Computed values

monoclinic SrBiO$_{3}$, Li interstitial defect / r²SCAN / volume that one added Li atom takes up: 11.4 Å³ / change of the cell's net moment with one Li atom added: 0.00 μB
BaMg2O3 (Cmc21) / HSE / calculated least direct gap: 5.18 eV / calculated band gap with spin-orbit coupling: 5.06 eV
Sc$_{4}$Pt$_{7}$Ge$_{6}$ (No. 229), (211) slab / r²SCAN / work function: 4.0 eV
BaNi$_{2}$P$_{2}$ (No. 139) / r²SCAN / logarithmic mean energy of the phonons that couple in r2SCAN: 15.3 meV / London penetration depth without defects in r2SCAN: 51 nm / coherence length without defects in r2SCAN: 124 nm / spread of the superconducting gap over the Fermi surface in r2SCAN: 50 % / product of λ and the phonons' mean square energy in r2SCAN: 283 meV²
In$_{2}$Te (No. 129) / the RPA on the volume (on r²SCAN's orbitals) / volume by the RPA: 29.71 Å³ per atom
Hf6FeGa2 (P-62m), (10-10) surface / r²SCAN / surface energy: 1.9 J/m2
CsSbSe$_{2}$ (No. 14) / diffusion Monte Carlo on cohesion (with LDA's fixed nodes) / cohesive energy by diffusion Monte Carlo: 2.95 eV per atom
Fe$_{6}$AlGe (No. 123), (112) slab / r²SCAN / surface energy: 2.0 J/m2
La$_{2}$PtGe$_{3}$ (No. 191) / r²SCAN / formation energy: -1.1 eV/atom
ScIrO4 (P2/c), double counting: following, bands: r2scan, kelvin: 600 / r²SCAN+DMFT at 600 K / magnetic ions' share of the states at the poorer edge of the gap by DMFT, taken as 0 if there is no gap or a wide band sets it: 0.00 %
paraelectric LiNbO$_{3}$ (No. 167) / the RPA on the volume (on r²SCAN's orbitals) / volume by the RPA: 10.57 Å³ per atom [expt.: volume 10.29 Å³/atom (diffraction)]
Al2CS (I-42d) / r²SCAN+rVV10 / bulk modulus: 123 GPa
Cu$_{2}$GeTe$_{2}$Se (No. 9) / r²SCAN / volume: 25 Å³/atom
V$_{8}$MoCr$_{2}$ (No. 12), (110) slab / r²SCAN / surface energy: 2.8 J/m2
Sr$_{2}$BiIrO$_{6}$ (No. 12) / PBEsol+DMFT at 600 K / magnetic ions' share of the states at the poorer edge of the gap by DMFT, taken as 0 if there is no gap or a wide band sets it: 0.00 %
TiNb$_{2}$C$_{2}$ (No. 166), double counting: fixed, bands: r2scan, kelvin: 600 / r²SCAN+DMFT at 600 K with a fixed double counting / magnetic ions' share of the states at the poorer edge of the gap by DMFT, taken as 0 if there is no gap or a wide band sets it: 0.00 %